monoclinic PdNi7Si8 (Cm); r²SCAN; min. Ni–1NN distance 2.248 Å; longest Ni–X distance (X = first-shell neighbor) 2.722 Å
HfTi4N5 (I4/mmm), +1.5% uniaxial strain along [110]; r²SCAN; ⟨ε⊥⟩ -0.277 %
tetragonal ordered TaW0.8Mo0.2 (P4/mmm); r2SCAN-L; calculated Eg 0.00 eV
monoclinic CoPdNi2Si4 (Pm); MS-B86bl; volume per atom 12.5 Å^3/atom
orthorhombic B4AlP3As2 (Imm2); PET-OMAD-S (machine-learned potential); G_Hill 87.48 GPa; Young's modulus (Voigt–Reuss–Hill average) 213.8 GPa; isotropic Poisson ratio (VRH) 0.222; theoretical Vickers hardness (Hv, empirical model) 13.21 GPa; isotropic aggregate VP 8.110 km/s; transverse sound velocity vt of the polycrystalline aggregate 4.846 km/s
tetragonal V8Hg (I4/mmm); PET-MAD-S 1.6 (machine-learned potential); K0 157 GPa
tetragonal Ag2CdSnSe4 (I-4); PBEsol; volume per atom 27.2 Å^3/atom
Sn3C4Si3 (Imm2); HSE06; calculated Eg 0.00 eV
tetragonal In3P2As (I-4m2); PBEsol; volume per atom 26.2 Å^3/atom
monoclinic C28H22O2S4 (P2_1/c), at a pressure of 1.5 GPa; rVV10; volume per atom 9.7 Å^3/atom [expt.: C28H22O2S4 (P21/c) at ambient pressure: volume 10.96 Å³/atom (173 K, diffraction)]
open-framework Si (Si24); PBEsol; directional harmonic mean hole mass ⟨1/mh*⟩⁻¹ 0.294 m_e [expt.: Si (phase not stated): hole mass 0.16 m_e (smallest effective mass)]
hexagonal PuI3 (P6_3/m); HSE06; net spin moment 1.25 Bohr magnetons per atom
monoclinic Cd3Sn2Se2Te3 (C2/m); HSE06; volume per atom 27.9 Å^3/atom
monoclinic Ba2Ag2ZrSe4S (Cm); BLYP (remark: doubtful: it includes the strain energy of another functional's geometry); E_f -1.40 eV per atom
Hg6TeS5 (P31m); WC; calculated Eg 0.00 eV
cubic TiCo4Cu (F-43m); MACE-MPA-0 (machine-learned potential) (remark: without LO-TO splitting); top zone-centre optical mode 356 1/cm
rhombohedral InGa6N7 (R3m); PBEsol; electron effective mass m* 0.13 m_e
R-Nb2O5 (C2/m), -0.75% biaxial strain in the (100) plane; HSE06; electron effective mass m* 0.62 m_e [expt.: unstrained Nb2O5 (phase not stated): electron mass 3 m_e (density-of-states)]
BaSrAl4S8 (C222); HSE06; calculated smallest direct gap 4.908 eV
tetragonal Nb7Mn (I4/mmm); HSE06; K0 183 GPa
orthorhombic Li2CaAsP (Fmm2), Fmm2 ordering; PET-OMat-S (machine-learned potential); K0 47 GPa
tetragonal CrPt4AuP (P4/mmm), in the unit cell of CrPt4CoP; BEEF-vdW; calculated Eg 0.00 eV
triclinic ordered RuAsTe0.5Se0.5 (P-1), at a pressure of 6 GPa; HSE06; calculated smallest direct gap 1.714 eV
hexagonal CoNi5 (P-62m); PBEsol+DMFT; largest screened d-shell local moment in the paramagnetic phase 1.267 μB; instantaneous d-shell moment (maximum over sites) 1.753 μB; quasi-particle mass in units of the bare band mass 2.451
tetragonal YMn2B2 (I4/mmm); HSE06 (remark: doubtful: it includes the strain energy of another functional's geometry); E_f 0.08 eV per atom
monoclinic C3H4I2O2 (P2_1/c), at a pressure of 1.5 GPa; LDA; directional harmonic mean hole mass ⟨1/mh*⟩⁻¹ 1.739 m_e
rhombohedral AuCoS2 (R-3m); PBEsol; volume per atom 16.3 Å^3/atom
orthorhombic SbAs (Pmma), Pmma atomic arrangement with 67% mixed pairs; rev-vdW-DF2; energy relative to the Imm2 ordering 46.85 meV/atom
hexagonal FeGe (P6/mmm), ε_[0001] = -3%, uniaxial; r2SCAN+SOC; density of states within about 0.2 eV of the Fermi energy 0.536 states/eV per atom; maximum local spin moment 2.291 μB; maximum magnitude of the site-projected orbital moment 0.045 μB [expt.: unstrained FeGe (hexagonal, P6/mmm): ordered moment 1.67 μB (for Fe, 4.2 K)]
monoclinic C6H3Cl3 (C2/c), at a pressure of 4 GPa; HSE06+D3; length of lattice vector a 8.987 Å; cell parameter along the b axis 10.75 Å; c-axis lattice parameter 6.464 Å; crystal density 2.081 g/cc; average nearest-neighbor distance 1.309 Å; min. H–1NN distance 1.079 Å
orthorhombic Ta6W5Nb (Immm), under biaxial strain of -1.5% in the (001) plane; r²SCAN (remark: doubtful); E_strained − E_unstrained 8.745 meV/atom
tetragonal Au6NiBi (P4/mmm), in the unit cell of Pd6NiBi; r²SCAN; density of states within about 0.2 eV of the Fermi energy 0.341 states/eV per atom; G_Hill 29.94 GPa; Young's modulus (Voigt–Reuss–Hill average) 86.68 GPa; elastic tensor component C11 297.6 GPa; elastic tensor component C12 265.5 GPa; elastic tensor component C13 265.5 GPa